Simulation summary

| Formula | Symmetry | System | Method | Remark | Result | measured |
|---|---|---|---|---|---|---|
| KYHf2Se6 | Amm2 | - | DFT-PBEsol | - | heat of formation -1.25 eV atom⁻¹ | - |
| Ag5InSn2 | Pmm2, #25 | (010) in-plane biaxial strain of +2.4% | DFT-r2SCAN | - | volume 20.4 Å³/atom | - |
| ordered SnSe1.5Te0.5 | - | isolated sheet | DFT-PBE | - | average nearest-neighbor distance 2.784 Å; vertical height h between the lowest and highest atoms 3.433 Å; a-axis lattice constant 3.931 Å; length of lattice vector b 6.824 Å; mean distance between the tin site and the 6 closest atoms 2.805 Å | - |
| ordered PbS0.5Se0.5 | P4/mmm, #123 | - | DFT-PBE | - | relative energy vs. the R-3m polymorph 11.53 meV per atom | - |
| WSSe | P-3m1, #164 | 0% unlike-species pairs, P-3m1 ordering | DFT-PBE | doubtful: it includes the strain energy of another functional's geometry | relative energy vs. P-6m2 ordering -0.041 meV per atom | - |
| rock-salt YN | Fm-3m | - | DFT (LDA) | - | heat of formation -2.17 eV atom⁻¹ | formation enthalpy -71.5 kcal/mol (fcc, 298 K) |
| Al4NP3 | R3m, #160 | - | GFN1-xTB (tight binding) | - | bulk elastic modulus 73 GPa | - |
| La2SnN2S2 | P-6m2, #187 | at 3 GPa | DFT-r2SCAN | - | a-axis lattice constant 3.666 Å; lattice parameter c 11.97 Å; theoretical density 5.823 g/cm3; average nearest-neighbor distance 2.480 Å; shortest bond length from Sn to its first coordination sphere 2.116 Å; largest Sn–ligand distance in the first coordination shell 2.116 Å | - |
| ordered In0.5Al0.5Sb | P3m1, #156 | - | rSCAN | - | heat of formation -0.23 eV atom⁻¹ | - |
| nitratine (NaNO3) | R-3c | -2% biaxial strain in the (0001) plane | PET-MAD-S 1.6 (machine-learned potential) | - | E(ε) − E(0) 2.313 meV per atom; average of the two in-plane principal stresses (tension taken as positive) -1.574 GPa | - |
| Ni5Ge2Al3 | P4/mmm, #123 | - | PET-OMat-S (machine-learned potential) | - | G_Hill 26.45 GPa; E_Hill 74.76 GPa; C11 176.5 GPa; C12 132.4 GPa; C13 127.3 GPa; C33 168.1 GPa | - |
| In2NCl | R3m, #160 | - | PBE+D3(BJ) | - | directionally averaged hole effective mass (harmonic mean) 0.485 m₀ | - |
| HfZrSO | P3m1 | - | DFT-PBEsol | - | softest optical mode frequency at q = 0 (negative if unstable) 133.9 cm^-1 | - |
| Al8Te2Se3S3 | P3m1, #156 | - | PET-OMat-S+D3(BJ) (machine-learned potential) | - | softest optical mode frequency at q = 0 (negative if unstable) 15.59 cm^-1 | - |
| WCoSi | Amm2, #38 | -0.8% axial strain in the [010] direction | DFT-PBE | - | volume 12.3 Å³/atom | - |
| Hf2Zr2NbN5 | I4/mmm, #139 | (110) in-plane biaxial strain of -2% | DFT-PBE | - | εzz (z normal to the (110) plane) 0.742 % | - |
| VGeSi | F222, #22 | (010) in-plane biaxial strain of +0.8% | DFT (LDA) | - | mean density of states in a window of roughly ±0.2 eV centred on EF 0.627 states/eV per atom; E(ε) − E(0) 2.320 meV per atom; average of the two in-plane principal stresses (tension taken as positive) 3.420 GPa | - |
| BeBrCl | Pbam | -3% uniaxial strain along [001], other dimensions held | GW (G0W0 from PBE) | - | calculated smallest valence-to-conduction band gap at the same k-point 8.364 eV | - |
| Hf2ZrCN2 | Pm | - | PET-MAD-S 1.6 (machine-learned potential) | - | volume 12.1 Å³/atom | - |
| Cs2CdSnBr2Cl4 | I4/mmm, #139 | - | DFT-PBEsol | - | directionally averaged hole effective mass (harmonic mean) 0.471 m₀ | - |
| Al6PAs2Sb3 | P3m1, #156 | - | PBE0 | - | calculated smallest valence-to-conduction band gap at the same k-point 1.792 eV | - |
| Au | Fm-3m, #225 | - | CHGNet 0.3.0 (machine-learned potential) | - | G_Hill 7.73 GPa; E_Hill 22.64 GPa; C11 115.3 GPa; C12 103.4 GPa; C44 9.19 GPa; Poisson's ratio (Hill) 0.465 | shear modulus 28 GPa (hard), Young's modulus 78 GPa (fcc), C11 186 GPa (single crystal, 298 K, adiabatic), C12 157 GPa (fcc), C44 42 GPa (cubic, single crystal, 296.5 K), Poisson's ratio 0.42 |
| Bi2Sb2As3Br3 | Cm, #8 | -2.4% axial strain in the [010] direction | PBE+D3(BJ) | - | mean density of states in a window of roughly ±0.2 eV centred on EF 0.253 states/eV per atom; E(ε) − E(0) 2.041 meV per atom; longitudinal stress in uniaxial tension (+) or compression (−) -0.988 GPa | - |
| AuIn2Sn2 | C2/c, #15 | +1.2% axial strain in the [001] direction | DFT-PBE | - | a-axis lattice constant 6.704 Å; length of lattice vector b 11.79 Å; lattice parameter c 6.612 Å; theoretical density 8.448 g/cm3; average nearest-neighbor distance 2.893 Å; shortest bond length from Sn to its first coordination sphere 2.871 Å | - |